Calculated properties

compound, symmetry, case, theory, result, experimental value
D03 Mg3Nd, -, -, hybrid DFT (HSE06), DOS within ~0.2 eV of E_F 1.677 states/eV per atom; spin polarisation near the Fermi level 63.10 %; largest single-site spin moment (m_max) 3.727 Bohr magnetons, "ordered moment = 1.3 μB (for Nd, at 2 K, by neutron diffraction)"
VPdNi2Ge2, P4mm, -, hybrid DFT (HSE06), DOS within ~0.2 eV of E_F 0.468 states/eV per atom, -
LaCaSi4, P6/mmm, -, rSCAN, DOS within ~0.2 eV of E_F 0.485 states/eV per atom, -
β-molybdenum digermanide, -, -, rSCAN, DOS within ~0.2 eV of E_F 0.160 states/eV per atom; mean Fermi speed 4.151 10⁵ m/s, -
PdPt3Zn4, P4/mmm, -, DFT (r2SCAN), DOS within ~0.2 eV of E_F 0.187 states/eV per atom, -
PdCu2, C2/m, under uniaxial strain of +1.2% in the [100] direction, r2SCAN+D3(BJ)-ATM, DOS within ~0.2 eV of E_F 0.319 states/eV per atom; ΔE vs. the undeformed cell 0.442 meV/atom; longitudinal stress in uniaxial tension (+) or compression (−) 1.034 GPa, -
Hf4N, Pm-3m, -, DFT (LDA), DOS within ~0.2 eV of E_F 0.761 states/eV per atom, -
molybdenum diphosphide, Cmc2_1, "+2.25% shear, axes [001] and [010]", DFT (r2SCAN), DOS within ~0.2 eV of E_F 0.161 states/eV per atom; polarization-averaged intraband plasma energy 2.124 eV; ρ × λ (directional average) 46.61 10⁻¹⁶ Ω m²; ΔE vs. the undeformed cell 3.648 meV/atom; shear component of the stress tensor 3.517 GPa, -
Sc4GeSe2S, P2/m, -, optPBE-vdW, DOS within ~0.2 eV of E_F 0.441 states/eV per atom, -
La2InTe, Cmcm, -, DFT (LDA), DOS within ~0.2 eV of E_F 0.803 states/eV per atom, -
InAl2NAs2, Cm, -, DFT (LDA), DOS within ~0.2 eV of E_F 0.088 states/eV per atom, -
WPtS2Se2, C2/m, -, rVV10, DOS within ~0.2 eV of E_F 0.487 states/eV per atom; Hill shear modulus 25.55 GPa; aggregate Young's modulus Y (VRH) 64.92 GPa; VRH Poisson's ratio 0.271, -